Calculated properties

compound & symmetry & case & measured & theory & remark & result \\
\hline
zirconium chromium nitride (ZrCrN$_2$) & R$\bar{3}$m, No. 166 & at 6 GPa & - & r²SCAN & - & DOS near E$_F$ (about ±0.2 eV) 0.184 states/eV per atom; average band velocity magnitude at E$_F$ 7.304 10⁵ m/s; spin polarization around the Fermi energy -81.73 %; largest on-site spin moment 2.350 μB \\
scandium copper sulfide (ScCuS$_2$) & P3m1, No. 156 & -2.4% uniaxial strain along [0001] & unstrained ScCuS2 (P3m1): band gap = 2.05 eV (powder, diffuse reflection spectroscopy) & GW (G0W0 from LDA) & - & calculated bandgap 1.87 eV \\
titanium tantalum niobium nitride (TiTaNb$_4$N$_6$) & P3m1, No. 156 & +2.25% shear strain between [0001] and [1-100] & - & rev-vdW-DF2 & - & DOS near E$_F$ (about ±0.4 eV) 0.285 states/eV per atom \\
lead molybdenum tungsten oxide (Pb$_2$MoWO$_8$) & I$\bar{4}$, No. 82 & -3% uniaxial strain along [110], other dimensions held & - & GGA-PBE & - & calculated bandgap 2.73 eV \\
NbTaCN & Pmm2, No. 25 & +3% uniaxial strain along [010] & - & r²SCAN & - & DOS near E$_F$ (about ±0.2 eV) 0.538 states/eV per atom; average band velocity magnitude at E$_F$ 3.668 10⁵ m/s; strain energy 14.45 meV atom⁻¹; uniaxial tensile stress (negative in compression) 13.34 GPa \\
magnesium hafnium zirconium oxide (Mg$_2$HfZrO$_6$) & P4/mmm, No. 123 & - & - & GGA-PBEsol & without LO-TO splitting & maximum zone-center phonon frequency (no LO-TO splitting) 867 1/cm \\
RhCs$_2$Cl$_3$I$_3$ & R3m, No. 160 & - & - & SevenNet-l3i5 (machine-learned potential) & without LO-TO splitting & maximum zone-center phonon frequency (no LO-TO splitting) 288 1/cm \\
zirconium vanadium selenide (ZrVSe$_4$) & Pc, No. 7 & - & - & SevenNet-l3i5 (machine-learned potential) & doubtful: it relaxed to a cell whose proportions differ from the given one's by over 8% & Hill shear modulus 21.91 GPa; Hill Young's modulus E$_H$ 57.98 GPa; Poisson's ratio (Voigt–Reuss–Hill average) 0.323; isotropic aggregate V$_P$ 3.762 km/s; polycrystalline transverse sound velocity 1.922 km/s; Θ$_D$ (elastic) 231.0 K \\
Ti$_2$Sr$_2$Sb$_2$OF$_2$ & I4/mmm, No. 139 & +1% biaxial strain in the (001) plane & - & rev-vdW-DF2+U & - & DOS near E$_F$ (about ±0.2 eV) 0.387 states/eV per atom \\
TiSiO$_4$ & F$\bar{4}$3m, No. 216 & - & - & GGA-PBE & - & volume 20.9 Å³ per atom \\
Na$_3$SbSeS$_3$ & R3m, No. 160 & -0.75% biaxial strain in the (0001) plane & - & mBJ & - & CBM effective mass 1.17 mₑ \\
tungsten chromium silicide (WCrSi$_4$) & Cmmm, No. 65 & +1.6% biaxial strain in the (001) plane & - & BLYP & - & DOS near E$_F$ (about ±0.2 eV) 0.099 states/eV per atom \\
magnesium cadmium iron oxide (Mg$_6$CdFeO$_8$) & P4/mmm, No. 123 & +1% biaxial strain in the (001) plane & - & GGA-PBE & - & volume 10.5 Å³ per atom \\
L12 Pt$_3$Mn & - & at 3 GPa & Pt3Mn (Pm-3m) at ambient pressure: saturation moment per atom = 1.01 μB & r²SCAN & - & net magnetic moment μ 1.15 Bohr magnetons per atom \\
tantalum niobium oxide (TaNbO$_5$) & P2/m, No. 10 & - & - & GGA-PBEsol & doubtful & CBM effective mass 1.48 mₑ \\
D022 Al$_3$V & - & +1.2% biaxial strain in the (001) plane & - & WC & - & calculated bandgap 0.00 eV \\